First-principles data

DFT-r2SCAN predicts that ScC<sub>3</sub>O<sub>6</sub>H<sub>3</sub> (R3m, rhombohedral) has a volume of 8.6 Å³/atom. DFT-PBEsol predicts that IrO2 (P42/mnm) (-1% uniaxial strain along [100]) has a volume of 10.5 Å³/atom. Measurements on unstrained IrO2 (P42/mnm) find a volume of 10.68 Å³/atom (diffraction). PET-OMat-S (machine-learned potential) predicts that La<sub>2</sub>PtTe (R-3m, rhombohedral) has a volume of 31.4 Å³/atom. DFT-HSE06 gives AuAl (Pnma, orthorhombic) a volume of 17.2 Å³/atom. DFT-PBEsol predicts that Nb<sub>2</sub>WMo<sub>3</sub> (Cmm2, orthorhombic) has a volume of 16.0 Å³/atom. DFT-PBEsol predicts that rock-salt SrO (Fm-3m) has a volume of 16.8 Å³/atom. In the lab, SrO (Fm-3m) shows a volume of 14.99 Å³/atom (diffraction). PET-OMat-S (machine-learned potential) predicts that W<sub>2</sub>Ru (Cmmm, orthorhombic) has a volume of 15.5 Å³/atom. DFT-PBEsol gives Hg<sub>3</sub>STe<sub>2</sub> (C2, monoclinic) a volume of 28.1 Å³/atom. DFT-r2SCAN predicts that AgAlSe<sub>2</sub> (P3m1, trigonal) has a volume of 21.4 Å³/atom. In experiments on AgAlSe2 (I-42d), the volume is 23.83 Å³/atom (diffraction). MS2 predicts that hexagonal ZrO (P-62m, hexagonal) has a volume of 12.8 Å³/atom. In experiments on ZrO (Fm-3m), the volume is 12.33 Å³/atom (diffraction). DFT-HSE06 gives Ti<sub>5</sub>Ir (P4/mmm, tetragonal) a volume of 16.4 Å³/atom. MACE-MPA-0 (machine-learned potential) gives MgScNO (Pmma, orthorhombic) a volume of 12.5 Å³/atom. PET-MAD-S 1.6+D3(BJ) (machine-learned potential) predicts that HgZn<sub>2</sub>SeTe<sub>2</sub> (Imm2, orthorhombic) (-0.5% uniaxial strain along [010]) has a volume of 28.1 Å³/atom. PET-OMat-S (machine-learned potential) predicts that Ca4Cu3AuGa2 (Cm) has a volume of 21.7 Å³/atom. DFT-PBEsol predicts that In<sub>2</sub>Ga<sub>2</sub>NP<sub>2</sub>As (Pmm2, orthorhombic) has a volume of 20.5 Å³/atom. DFT-r2SCAN gives VRu3O8 (Immm) a volume of 10.3 Å³/atom. DFT-r2SCAN predicts that ZrPd<sub>2</sub>Cd (Fm-3m, cubic) has a volume of 17.6 Å³/atom. PET-OMat-S (machine-learned potential) gives MgZn<sub>2</sub>S<sub>3</sub> (Cmc2<sub>1</sub>, orthorhombic) a volume of 21.1 Å³/atom. r2SCAN+rVV10 gives Ga<sub>3</sub>AlN<sub>4</sub> (R3m, rhombohedral) a volume of 11.1 Å³/atom. r2SCAN+D3(BJ) gives SnCl<sub>3</sub>Br (Pmn2<sub>1</sub>, orthorhombic) a volume of 32.9 Å³/atom. DFT-HSE06 gives CaF2-type NiSi<sub>2</sub> (-0.75% biaxial strain in the (110) plane) a volume of 12.9 Å³/atom. In the lab, unstrained NiSi2 (Fm-3m) shows a volume of 13.17 Å³/atom (diffraction). BEEF-vdW gives Pt<sub>5</sub>Se<sub>6</sub>Te<sub>4</sub> (P3m1, trigonal) (at 0.5 GPa) a volume of 23.5 Å³/atom. SCC-DFTB (tight binding) predicts that hexagonal diamond Si has a volume of 20.4 Å³/atom. Experiment gives Si (Fd-3m) a volume of 20.02 Å³/atom (diffraction). vdW-DF predicts that Sc<sub>2</sub>TeS (R3m, rhombohedral) has a volume of 22.4 Å³/atom.